Calculated properties

rev-vdW-DF2 predicts that the (10-10) surface of Zr3Rh2PdAl3 [P-62m] (18.5 Å film) has a computed VBM–CBM gap of 0.0 eV. HSE06 predicts that Pd6Zn2B [Fm-3m, no. 225] has a computed VBM–CBM gap of 0.0 eV. HSE12 predicts that CsKZn2As2 (11-20) [P-3m1, no. 164] (thickness t = 8.4 Å) has a computed VBM–CBM gap of 1.9 eV. HSE06 predicts that a (110) film of Ta5W4Ru (about 9 Å thick, with Cu for the outermost Ru) has a computed VBM–CBM gap of 0.0 eV. HISS predicts that a sheet of 4H-AgI (1L) has a computed VBM–CBM gap of 3.6 eV. In the lab, bulk AgI (cubic) shows a band gap of 2.8 eV. HISS predicts that the (100) surface of Y3Ag8 [C2/m] (9.1 Å film) has a computed VBM–CBM gap of 0.0 eV. HSE06 gives Ba3CaLa2Nb2O12 [Pm, no. 6] a computed VBM–CBM gap of 4.7 eV. r²SCAN+rVV10 gives V2Pd3 [Cmcm, no. 63] a computed VBM–CBM gap of 0.0 eV. HSE06 predicts that the (101) surface of Ta2NbAl2 [P4/mbm] (12.4 Å film) has a computed VBM–CBM gap of 0.0 eV. PBEsol gives Na2Pb2S3 [C2/m, no. 12] a computed VBM–CBM gap of 1.1 eV. r²SCAN+SOC gives the (11-20) surface of Pt4Cu3Al3 [P3m1] (6.2 Å film) a computed VBM–CBM gap of 0.0 eV. LDA predicts that a sheet of PtSSe [R-3m, no. 166] (1L) has a computed VBM–CBM gap of 1.5 eV. HISS predicts that AgCl [R3m, no. 160] has a computed VBM–CBM gap of 3.3 eV. Measurements on AgCl (Fm-3m) find a band gap of 3.0 eV. HSE06 predicts that BiMnO3 [Pnma, no. 62] has a computed VBM–CBM gap of 0.0 eV. Experimentally, BiMnO3 (monoclinic distorted perovskite, C2/c) has a band gap of 0.9 eV (powder, soft X-ray emission and absorption). HSE06 predicts that NbRuCo (11-20) [P63/mmc, no. 194] (thickness t = 8.4 Å) has a computed VBM–CBM gap of 0.0 eV. r²SCAN+D3(BJ) gives Ba2AuSb [Fm-3m] a computed VBM–CBM gap of 0.9 eV.